Calculated properties

When TeO2 (P41212) is measured, the optical gap is 3.75 eV (α). Within optB86b-vdW, alpha-TeO2 is found to have a calculated band-gap energy of 3.04 eV. LaIrGaN in P4/nmm was studied in DFT (LDA), where its ΔH_f equals -0.97 eV atom⁻¹. BaAl2ZrO6 in P-3m1 was studied in DFT-r2SCAN, where its ρ_calc equals 4.914 g/cc, its average nearest-neighbor distance equals 1.938 angstrom, its cell parameter a equals 3.538 angstrom, its lattice constant c equals 11.80 angstrom and its mean bond length between the Ba site and its 6 nearest neighbours equals 2.593 angstrom. Within PET-OMat-S (machine-learned potential), NbVAu2 in P4/mmm ((110) biaxial strain, ε = -0.75%) is found to have a lowest q = 0 optical phonon frequency ν_opt (minus sign if imaginary) of 68.69 cm^-1. RhCuAl in P-3m1 was studied in HSE12, where its volume per atom equals 12.9 A^3/atom. Within DFT-PBEsol, BaMgYWO6 in Cm is found to have a compression modulus of 146 GPa. Within WC, CsLi2Sb in Amm2 is found to have a calculated min. direct gap of 0.782 eV. BaSrSn4As4 in P2/m (lattice parameters set to BaSrGe4As4 values) was studied in rVV10 (remark: without LO-TO splitting), where its highest-frequency Γ mode without LO–TO splitting equals 206 cm^-1. SnH4 in C2/c (at 3 GPa) was studied in DD-RSH-CAM, where its calculated band-gap energy equals 6.03 eV. Within DFT-r2SCAN, NaBiS2 in R-3m (lattice parameters set to NaBiSe2 values) is found to have an average nearest-neighbor distance of 2.949 angstrom and a mean bond length between the S site and its 6 nearest neighbours of 3.001 angstrom. GaZrCN in R3m was studied in DFT-r2SCAN (remark: doubtful), where its CBM effective mass equals 0.78 m_e. MoZr3Nb2N6 in P-6m2 was studied in PET-MAD-S 1.6 (machine-learned potential), where its VRH shear modulus G equals 164.1 GPa, its Young's modulus E in the Hill approximation equals 403.0 GPa, its elastic modulus C11 equals 471.1 GPa, its elastic modulus C12 equals 156.3 GPa, its elastic modulus C13 equals 110.4 GPa and its elastic modulus C33 equals 527.1 GPa. NaGaH4 in F-43m was studied in vdW-DF-cx (remark: without LO-TO splitting), where its highest-frequency Γ mode without LO–TO splitting equals 1839 cm^-1. Within DFT-r2SCAN, SrMoF6 in C2/m (under biaxial strain of +1.5% in the (100) plane, other dimensions fixed) (remark: doubtful: it relaxed to a cell whose proportions differ from the given one's by over 8%) is found to have a largest local magnetic moment (spin contribution) of 1.244 μB, a strain energy per atom of 2.844 meV atom⁻¹ and a mean biaxial stress (tension positive) of 2.050 GPa. ordered Ta0.6Nb0.4N in P-6m2 was studied in SevenNet-0 (machine-learned potential), where its lowest q = 0 optical phonon frequency ν_opt (minus sign if imaginary) equals 70.47 cm^-1. Within PBEsol0, Ti3Pt3Ge2C in I-4m2 is found to have a calculated band-gap energy of 2.15 eV. Within r2SCANh, Ag2GeSeTe2 in Cmc21 (remark: doubtful) is found to have a calculated band-gap energy of 0.58 eV. Within DFT-HSE06, Zr2HfNbSe8 in C2/m (remark: doubtful: it includes the strain energy of another functional's geometry) is found to have an alloy formation enthalpy from the P2/m parent compounds ZrNbSe4 and ZrHfSe4 of 18.26 meV atom⁻¹. Within N12, Sc2AlGaW2O12 in P-3 is found to have a CBM effective mass of 1.54 m_e. VIrRhZn in Imm2 was studied in DFT-HSE06, where its calculated band-gap energy equals 0.00 eV. Within DFT-r2SCAN, ZrSi2C3 in Imm2 (uniaxial strain ∥ [010]: -3%) (remark: without LO-TO splitting) is found to have a highest-frequency Γ mode without LO–TO splitting of 797 cm^-1. Within DFT-r2SCAN, Cs2K2AuCl3 in P4/mmm is found to have a ΔH_f of -1.70 eV atom⁻¹. Within PET-OMat-S+D3(BJ) (machine-learned potential), Ba2SrV2O8 in R-3m is found to have an elastic modulus C44 of 30.20 GPa, a polycrystalline Poisson's ratio ν (Hill average) of 0.316, a longitudinal wave velocity of the polycrystalline aggregate of 4.989 km s⁻¹, a polycrystalline shear wave velocity of 2.590 km s⁻¹ and a Debye temperature Θ_D from the average sound velocity of 344.3 K. Within DFT-r2SCAN, Mg2MoO5 in Cmcm is found to have a volume per atom of 11.8 A^3/atom. In experiments on ZrIrGe (Pnma), the Debye temperature is 374 K (polycrystal, calorimetric, T^3 term of low-temperature specific heat). ZrIrGe in P-6m2 was studied in DFT-PBEsol, where its Debye temperature Θ_D from the average sound velocity equals 359.9 K. GeSi2 in P-3m1 (+1% biaxial strain in the (0001) plane, other dimensions held) was studied in evGW@r2SCAN, where its calculated min. direct gap equals 1.834 eV. Within MACE-MPA-0 (machine-learned potential), NbMoRhAl5 in Pmm2 is found to have a VRH shear modulus G of 60.97 GPa, a Young's modulus E in the Hill approximation of 161.7 GPa, a polycrystalline Poisson's ratio ν (Hill average) of 0.326, a longitudinal wave velocity of the polycrystalline aggregate of 6.343 km s⁻¹, a polycrystalline shear wave velocity of 3.222 km s⁻¹ and a Debye temperature Θ_D from the average sound velocity of 435.2 K. Ba4As2BrI in R-3m was studied in AM05, where its CBM effective mass equals 0.47 m_e. Mg4RhNi in P4/mmm was studied in DFT-PBEsol, where its (ρλ)_c equals 12.38 10⁻¹⁶ Ω m², its polycrystalline Poisson's ratio ν (Hill average) equals 0.230, its longitudinal wave velocity of the polycrystalline aggregate equals 5.344 km s⁻¹, its polycrystalline shear wave velocity equals 3.165 km s⁻¹ and its Debye temperature Θ_D from the average sound velocity equals 409.0 K. Within r2SCAN+D3(BJ), ReMoS3Te in P3m1 is found to have a lowest q = 0 optical phonon frequency ν_opt (minus sign if imaginary) of 25.77 cm^-1. Within DFT-r2SCAN, V3Re in Fm-3m is found to have a ρ_calc of 10.47 g/cc, an average nearest-neighbor distance of 2.595 angstrom, a cell parameter a of 5.992 angstrom and a mean bond length between the Re site and its 8 nearest neighbours of 2.595 angstrom. When CuAlTe2 (I-42d) is measured, the band gap is 2.06 eV (approximate). CuAlTe2 in I-42d was studied in M11, where its calculated min. direct gap equals 6.520 eV.